Computed values

compound; symmetry; theory; result; experimental value
tetragonal MnFe₂PtN; P4/mmm, No. 123; r2SCAN; "lightness (L*) 75; a* value -4; colour coordinate b* 2; CIELAB chroma C* 4"; -
C8H14O4; P1; r2SCAN+rVV10; V/N 7.9 Å³ per atom; volume 8.53 Å³/atom (296 K, diffraction)
monoclinic Mg₈Zn₂Sn; C2/m, No. 12; r2SCAN; DOS(E_F) (with SOC) 0.33 per eV per atom; -
hexagonal MnNi₃Ge₂; P6₃/mmc, No. 194; r2SCAN; E_f -0.27 eV/atom; -